Computed values

Formula  Symmetry  Case  Theory  Remark  Result  experiment
Y3Ni2Zn  P4/mmm  -  DFT-r2SCAN  -  lattice constant a 3.432 Å; lattice constant c 10.30 Å; density 6.151 g/cm³; mean distance to the nearest neighbour 2.947 Å; shortest distance between two atoms 2.919 Å  -
α-PbO  P4/nmm  -  r2SCAN+D3(BJ)  -  lattice constant a 3.992 Å  a = 3.976, c = 5.025 Å (tetragonal)
LaScNi$_{2}$Ga$_{2}$  P$\bar{3}$m1  -  DFT-r2SCAN  -  lattice constant a 4.275 Å; lattice constant c 6.967 Å  -
Ti2WMoC4  C2/m  -  DFT-r2SCAN  -  lattice constant a 10.23 Å; lattice constant b 3.059 Å; lattice constant c 5.302 Å; density 8.602 g/cm³; mean distance to the nearest neighbour 2.164 Å; β of the conventional cell 99.93 °  -
CaFeIrP$_{2}$  I$\bar{4}$m2  -  DFT-r2SCAN  -  lattice constant a 3.917 Å; lattice constant c 9.828 Å  -
VRuNiGa  I$\bar{4}$m2  manganese atom occupying a nickel lattice site, 1 in 8  DFT-r2SCAN  -  lattice constant a 3.895 Å; lattice constant c 6.685 Å; mean distance from the doped site to its 12 nearest neighbours 2.628 Å; change in volume per atom 0.091 %  -
InGa2AlP4  I-4  Cd substituting for Al, 1 in 4  DFT-r2SCAN  -  lattice constant a 5.584 Å; lattice constant c 11.21 Å; mean distance from the doped site to its 4 nearest neighbours 2.525 Å; change in volume per atom 1.240 %  -
LiCl  F$\bar{4}$3m  cadmium atom occupying a lithium lattice site, 1 in 27  DFT-r2SCAN  -  lattice constant a 5.512 Å; mean distance from the doped site to its 4 nearest neighbours 2.753 Å; change in volume per atom 2.493 %  -
Y$_{3}$CTe  Cmcm  -  DFT-r2SCAN  -  lattice constant a 3.868 Å; lattice constant b 12.55 Å; lattice constant c 9.703 Å; density 5.728 g/cm³; mean distance to the nearest neighbour 2.640 Å; shortest distance between two atoms 2.499 Å  -
Ca3Au2Ga7  C2/m  -  DFT-PBEsol  -  lattice constant a 9.592 Å; lattice constant b 5.536 Å; lattice constant c 9.293 Å  -
ZnSnF$_{6}$  R$\bar{3}$  gallium atom occupying a tin lattice site, 1 in 4  DFT-r2SCAN  -  lattice constant a 5.079 Å; lattice constant c 13.74 Å; mean distance from the doped site to its 6 nearest neighbours 1.905 Å; change in volume per atom -3.657 %  -
α-Ti  P6$_{3}$/mmc  substitutional zinc dopant, 1 in 36  DFT-r2SCAN  -  lattice constant a 2.927 Å; lattice constant c 4.633 Å; mean distance from the doped site to its 12 nearest neighbours 2.871 Å; change in volume per atom -0.690 %  -
WZ InP  -  antimony atom occupying an indium lattice site, 1 in 24  DFT-r2SCAN  -  lattice constant a 4.182 Å; lattice constant c 6.866 Å; mean distance from the doped site to its 4 nearest neighbours 2.706 Å; change in volume per atom 0.965 %  -
LaIr$_{2}$Zn$_{2}$B  P4/mmm  strontium atom occupying a lanthanum lattice site, 1 in 4  DFT-r2SCAN  -  lattice constant a 4.145 Å; lattice constant c 5.740 Å; mean distance from the doped site to its 18 nearest neighbours 3.312 Å; change in volume per atom 0.036 %  -
Li3TbBi2  P-3m1  -  DFT-PBEsol  -  lattice constant a 4.625 Å; lattice constant c 7.201 Å; density 7.441 g/cm³; mean distance to the nearest neighbour 2.862 Å; shortest distance between two atoms 2.770 Å  a = 4.617 Å (single crystal, 200 K, single-crystal X-ray diffraction)
CaFePN  P4/nmm  -  DFT-r2SCAN  -  lattice constant a 3.648 Å; lattice constant c 8.005 Å  -
CaCu2Zn3  P6/mmm  -  DFT-r2SCAN  -  lattice constant a 5.245 Å; lattice constant c 4.054 Å  -
Sn$_{2}$S$_{3}$Se  C2  tellurium atom occupying a sulfur lattice site (site 2 of 2), 1 in 18  DFT-r2SCAN  -  lattice constant a 11.73 Å; lattice constant b 5.945 Å; lattice constant c 6.072 Å; mean distance from the doped site to its 2 nearest neighbours 2.729 Å; change in volume per atom 1.950 %  -
Pb$_{4}$SnSSe$_{4}$  I4/m  -  DFT-r2SCAN  -  lattice constant a 9.656 Å; lattice constant c 6.118 Å; density 7.542 g/cm³; mean distance to the nearest neighbour 2.994 Å; shortest distance between two atoms 2.984 Å  -
La2MnRh3Sb4  P-4m2  -  DFT-PBEsol  -  lattice constant a 4.508 Å; lattice constant c 10.54 Å  -
IrPd$_{5}$  P$\bar{6}$m2  silver atom occupying a palladium lattice site (site 2 of 3), 1 in 45  DFT-r2SCAN  -  lattice constant a 2.747 Å; lattice constant c 13.65 Å; mean distance from the doped site to its 12 nearest neighbours 2.783 Å; change in volume per atom 0.233 %  -
In$_{3}$AlN$_{4}$  Pm  mercury atom occupying an aluminum lattice site (site 1 of 2), 1 in 4  DFT-r2SCAN  -  lattice constant a 5.576 Å; lattice constant b 3.468 Å; lattice constant c 12.08 Å; mean distance from the doped site to its 4 nearest neighbours 2.279 Å; change in volume per atom 3.074 %  -
CaHf$_{4}$S$_{8}$  R$\bar{3}$m  zirconium atom occupying a hafnium lattice site (site 1 of 2), 1 in 8  DFT-r2SCAN  -  lattice constant a 7.238 Å; lattice constant c 20.02 Å; mean distance from the doped site to its 6 nearest neighbours 2.577 Å; change in volume per atom 0.668 %  -
Ti$_{3}$VAl$_{2}$N$_{2}$  P3m1  -  DFT-r2SCAN  -  lattice constant a 2.943 Å; lattice constant c 13.51 Å; density 4.534 g/cm³; mean distance to the nearest neighbour 2.231 Å; shortest distance between two atoms 2.025 Å  -
Cd2SnSiO6  R3  Al substituting for Sn, 1 in 4  DFT-r2SCAN  -  lattice constant a 5.163 Å; lattice constant c 14.81 Å; mean distance from the doped site to its 6 nearest neighbours 1.934 Å; change in volume per atom -1.910 %  -
MnAu$_{5}$Al  P4/mmm  -  DFT-PBEsol  doubtful  lattice constant a 4.150 Å; mean distance to the nearest neighbour 2.656 Å  -
BiSeO  I4/mmm  N substituting for O, 1 in 10  DFT-r2SCAN  -  lattice constant a 4.004 Å; lattice constant c 15.64 Å; mean distance from the doped site to its 4 nearest neighbours 2.286 Å; change in volume per atom 1.138 %  -
orthorhombic PtSi  -  -  DFT-r2SCAN  -  lattice constant a 5.621 Å; lattice constant b 3.614 Å; lattice constant c 5.946 Å  a = 5.577, b = 3.587, c = 5.916 Å (diffraction, on the paper's own axes)
SmVO$_{4}$  -  slab model of the (101) surface, about 9 Å thick  DFT-PBEsol  -  lattice constant a 5.080 Å; lattice constant b 6.712 Å; mean distance to the nearest neighbour 1.806 Å; height between the outermost atoms 8.142 Å  -
MgC2  C2/m  -  DFT-HSE06  -  lattice constant a 6.577 Å; lattice constant b 3.432 Å; lattice constant c 6.655 Å; density 2.218 g/cm³; mean distance to the nearest neighbour 1.566 Å; mean distance from Mg to its 9 nearest neighbours 2.473 Å  MgC2 (tetragonal, ThC2 type): density = 2.07 g/cm³ (X-ray)
Mn2PtGe  P4/mmm  Zn substituting for Ge, 1 in 8  DFT-r2SCAN  -  lattice constant a 3.924 Å; lattice constant c 3.845 Å; mean distance from the doped site to its 12 nearest neighbours 2.743 Å; change in volume per atom -0.908 %  -
TiAl3  I4/mmm  Au substituting for Al (site 5 of 5), 2.08% Au  DFT-r2SCAN  -  lattice constant a 3.857 Å; lattice constant c 33.59 Å; mean distance from the doped site to its 12 nearest neighbours 2.819 Å; change in volume per atom 0.148 %  -